At the PBEsol level, SrLa2YRu in P4/mmm shows an atomic volume of 34.2 Å3/atom.
According to r2SCAN+rVV10, ordered AuTlI1.5Br2.5 in P1 has an atomic volume of 34.7 Å3/atom.
According to HSE06, CoCu7 in Fm-3m (remark: not the ground state; doubtful) has an atomic volume of 12.1 Å3/atom.
At the MS-PBEl level, In3RhGa2 in Immm shows an atomic volume of 20.0 Å3/atom.
At the r2SCAN level, GaVO4 in I-4 (remark: doubtful: two programs disagree under PBEsol) shows an atomic volume of 19.5 Å3/atom.
At the r2SCAN+D3(BJ) level, BiSbSeTe2 in P2/m shows an atomic volume of 32.0 Å3/atom.
According to mBEEF, ZnSiN2 in R-3m has an atomic volume of 8.5 Å3/atom.
According to CHGNet 0.3.0 (machine-learned potential), CrP in I41md has an atomic volume of 12.5 Å3/atom. Experiment gives CrP (Pnma) a volume of 12.47 Å³/atom (diffraction).
According to r2SCAN, Mo2N in Pmmn has an atomic volume of 12.0 Å3/atom. In experiments on Mo2N (I41/amd), the volume is 11.76 Å³/atom (diffraction).
At the PBEsol level, LuScAu2O6 in P2/m (+4.5% biaxial strain in the (100) plane) shows an atomic volume of 14.2 Å3/atom.
At the r2SCAN level, TaWMoRu in F-43m shows an atomic volume of 15.7 Å3/atom.
At the PET-OMat-S (machine-learned potential) level, Ga2SeS2 in Imm2 shows an atomic volume of 23.8 Å3/atom.
According to HSE06, CoCuAu8 in Cmmm (remark: not the ground state; doubtful) has an atomic volume of 16.6 Å3/atom.
At the PET-OMAD-S (machine-learned potential) level, YNbN2 in P63/mmc (+1.5% biaxial strain in the (0001) plane) shows an atomic volume of 12.2 Å3/atom.
At the HISS level, Sr3VAsO8 in R3m shows an atomic volume of 13.8 Å3/atom.
At the PET-MAD-S 1.6 (machine-learned potential) level, CdSO4 in I-4 shows an atomic volume of 17.1 Å3/atom. Measurements on CdSO4 (Pmn21) find a volume of 12.12 Å³/atom (diffraction).
At the LDA level, MgCuP in F-43m shows an atomic volume of 15.5 Å3/atom.
At the PET-OMat-S (machine-learned potential) level, ScPSe in I4/mmm shows an atomic volume of 18.3 Å3/atom.
At the PBEsol level, Nb2Pt in I4/mcm ((001) biaxial strain, ε = -1.6%) shows an atomic volume of 17.0 Å3/atom.
According to MACE-MPA-0 (machine-learned potential), AuSn2 in R-3m (remark: doubtful) has an atomic volume of 26.2 Å3/atom. Experimentally, AuSn2 (Pbca) has a volume of 23.88 Å³/atom (diffraction).
According to PBEsol, ordered Mg0.5Zn0.5S0.75Se0.25 in P3m1 has an atomic volume of 21.6 Å3/atom.
According to r2SCAN, SnSi2 in P3m1 has an atomic volume of 24.7 Å3/atom.
At the r2SCAN level, LiInRuH6 in P312 shows an atomic volume of 9.9 Å3/atom.
According to PBEsol, K2SrNi2S4 in C2/m has an atomic volume of 23.7 Å3/atom.